Simulation summary

Q: What does DFT-PBE give for cubic lanthanum hexaboride (Pm-3m, No. 221)?
A: The cell volume per atom is 10.2 Å3/atom.
When it is measured, the volume is 10.26 Å³/atom (diffraction).

Q: What does CHGNet 0.3.0 (machine-learned potential) give for trigonal MgCdZn2S4 (P3m1, No. 156)?
A: The cell volume per atom is 22.4 Å3/atom.

Task: estimate the PBE+D3(BJ) result for trigonal Sc2TeSe (P3m1, No. 156) (uniaxial strain ∥ [1-100]: -0.75%).
Answer: cell volume per atom 23.8 Å3/atom

Q: What does DFT (LDA) give for monoclinic GeSiCSn (Cm, No. 8) (+1.5% (100) biaxial strain)?
A: The cell volume per atom is 18.5 Å3/atom.

Task: estimate the PET-OMat-S (machine-learned potential) result for monoclinic Pt4SiGe3 (Pm, No. 6) (-3.6% (001) biaxial strain).
Answer: cell volume per atom 18.0 Å3/atom

Q: What does PET-MAD-S 1.6 (machine-learned potential) give for Pt3Se4Te2 (C2/m) (at 0.5 GPa)?
A: The cell volume per atom is 23.5 Å3/atom.

Q: What does rev-vdW-DF2 give for CrSe2 (P63/mmc) (+2% biaxial strain in the (0001) plane)?
A: The cell volume per atom is 19.3 Å3/atom.

Task: estimate the PET-OMat-S (machine-learned potential) result for beta-chromium heminitride (P-31m, No. 162).
Answer: cell volume per atom 9.6 Å3/atom
Measurements on it find a volume of 9.97 Å³/atom (diffraction).

Q: What does DFT-PBEsol give for trigonal ScAlBN3 (P3m1, No. 156)?
A: The cell volume per atom is 10.1 Å3/atom.

Q: What does DFT (LDA) give for hexagonal Zn2InAlO5 (P63/mmc, No. 194) (+2% (0001) biaxial strain)?
A: The cell volume per atom is 11.3 Å3/atom.

Task: estimate the MACE-MPA-0 (machine-learned potential) result for monoclinic In7AlP7As (Pm, No. 6) (+0.5% (001) biaxial strain).
Answer: cell volume per atom 26.3 Å3/atom

Q: What does DFT-PBE give for orthorhombic MnCo3Ge2 (Pnma, No. 62)?
A: The cell volume per atom is 12.4 Å3/atom.